First-principles data

Li₅Mn₄O₁₀ (space group P1) was studied in r2SCAN+U, where its calculated band gap equals 1.13 eV.
Within HSE, calcium tungsten oxide (space group I-42m) is found to have a calculated band gap of 5.85 eV.
Measurements on MoCo2B4 (Immm) find a Young's modulus of 420 GPa (nanoindentation). Within GGA-PBE, MoCo₂B₄ (space group Immm) is found to have a shear modulus of 182 GPa and a Young's modulus of 456 GPa.
Within GGA-PBE, sodium hexachloromolybdate(III) (space group P-31c) is found to have a largest atomic moment of 2.01 μB, a magnetisation of 0.00 T and a lead of parallel spins over the best other order of -2 meV per magnetic atom.
Ni₄BP (space group P2₁/m) was studied in r²SCAN, where its calculated band gap equals 0.00 eV.
Au₂InGa₂ (space group P6₃/mmc) was studied in r²SCAN, where its density equals 10.69 g/cm³, its energy above competing phases equals -18 meV/atom, its cohesive energy equals 3.25 eV/atom and its states at Fermi level equals 0.32 per eV per atom.
ZrCu₂Zn (space group Fm-3m) was studied in r²SCAN, where its formation energy equals -0.25 eV per atom.
Within r2SCAN+rVV10, BaPdS₂ (space group Cmcm) is found to have a formation energy of -1.44 eV per atom.
Mn₂CrSbO₆ (space group R3) was studied in r2SCAN+U, where its density equals 5.55 g/cm³ and its energy above competing phases equals -8 meV/atom.
Sc₂TiO₅ (space group Cmcm) was studied in r²SCAN, where its shear modulus equals 70 GPa and its Young's modulus equals 185 GPa.
Within r²SCAN, BaCu₂Cd(CN)₄ (space group P4/mmm) is found to have a calculated band gap of 0.00 eV.
lead(II) disulfate (space group C2/c) was studied in GGA-PBE, where its density equals 3.60 g/cm³, its energy above competing phases equals 1 meV/atom and its cohesive energy equals 4.39 eV/atom.
Within GGA-PBE, Nd₂SiO₄S (space group P2/c) is found to have a volume of 15.9 Å³ per atom.
Within r²SCAN, LiLuMgAs₂ (space group P3m1) is found to have a volume of 20.8 Å³ per atom.
CoMoCl₅ (space group C2/m) was studied in r2SCAN+U, where its calculated band gap equals 2.68 eV.
Within HSEsol, MgTiS2Cl2 (space group P-3m1) is found to have a formation energy of -1.75 eV per atom.